DFT results

With r2SCAN, we obtain for CaGaAl [P63/mmc] (remark: doubtful: it relaxed to a cell whose proportions differ from the given one's by over 8%) an E<sub>f</sub> of -0.44 eV atom⁻¹. Experimentally, unstrained PbZrO3 (Pbam) has a volume of 14.25 Å³/atom (300 K, diffraction). Calculations on PbZrO3 [Pbam] (+2% biaxial strain in the (001) plane) with HSE06 yield an atomic volume of 14.7 Å3/atom. Calculations on CaRu<sub>2</sub>BGe<sub>2</sub> [No. 123] with PBEsol (remark: without LO-TO splitting) yield a highest phonon wavenumber at q = 0 (without LO–TO splitting) of 577 cm-1. Calculations on AgSnBi<sub>2</sub>Te<sub>4</sub> [No. 10] (at 8 GPa) with r2SCAN yield a lattice constant a of 7.192 angstrom, a length of lattice vector b of 4.506 angstrom, a lattice constant c of 7.335 angstrom, a mass density of 8.700 g cm⁻³, a mean nearest-neighbor separation of 2.972 angstrom and a minimum distance from Bi to its nearest neighbors of 3.049 angstrom. Calculations on RaPbCl<sub>6</sub> [No. 148] with PET-MAD-S 1.6 (machine-learned potential) yield an atomic volume of 28.8 Å3/atom. Calculations on Mg2ZnO3 [I4/mmm] (+0.5% biaxial strain in the (100) plane) with PBEsol yield an atomic volume of 9.6 Å3/atom. With GW (G0W0@HSE06), we obtain for Al<sub>2</sub>Ge<sub>2</sub>O<sub>7</sub> [No. 12] (at 9 GPa) a calculated VBM–CBM gap of 7.57 eV. With optB86b-vdW, we obtain for NaHSe [No. 11] (remark: doubtful) a hole effective mass m<sub>h</sub>* harmonically averaged over directions of 0.650 m_0. With PBEsol, we obtain for Y<sub>2</sub>MnIr<sub>4</sub>As<sub>3</sub> [No. 115] (remark: not the ground state) a mass density of 11.95 g cm⁻³, a mean nearest-neighbor separation of 2.549 angstrom, a lattice constant a of 4.091 angstrom, a lattice constant c of 10.18 angstrom and a mean bond length between the Y site and its 16 nearest neighbours of 3.195 angstrom. Calculations on W5Co [Cmmm] (-2.25% uniaxial strain along [100]) with PET-OMat-S (machine-learned potential) yield an atomic volume of 15.3 Å3/atom. Experimentally, NiGe (Pnma) has a volume of 13.40 Å³/atom (diffraction). Calculations on NiGe [No. 198] with PET-OMat-S (machine-learned potential) yield an atomic volume of 13.2 Å3/atom. Calculations on NbRu<sub>2</sub>Ni [No. 123] (-1.2% biaxial strain in the (100) plane) with LDA yield a N(E) within ~0.2 eV of E<sub>F</sub> of 0.848 states/eV per atom and an average Fermi velocity of 4.247 10⁵ m/s. Calculations on MnFeGe [Pmmn] with PBEsol yield a B<sub>0</sub> of 162 GPa. Calculations on CaIn<sub>2</sub>O<sub>4</sub> [No. 139] with rev-vdW-DF2 (remark: doubtful: the cell is unstable against strain in DFT) yield a second-order elastic constant C<sub>11</sub> of 231.3 GPa, a second-order elastic constant C<sub>12</sub> of 39.08 GPa, a second-order elastic constant C<sub>13</sub> of 82.14 GPa, a second-order elastic constant C<sub>33</sub> of 323.4 GPa and a second-order elastic constant C<sub>44</sub> of -9.37 GPa. As measured, unstrained UPt2Sn (ZrPt2Al type, P63/mmc) has a band gap of 0 eV (a metal, no gap). Calculations on UPt<sub>2</sub>Sn [No. 194] (+2.4% biaxial strain in the (0001) plane, other dimensions held) with HSE06 yield a calculated VBM–CBM gap of 0.00 eV. Calculations on NaCuBrI [No. 156] with PBEsol yield an atomic volume of 30.1 Å3/atom.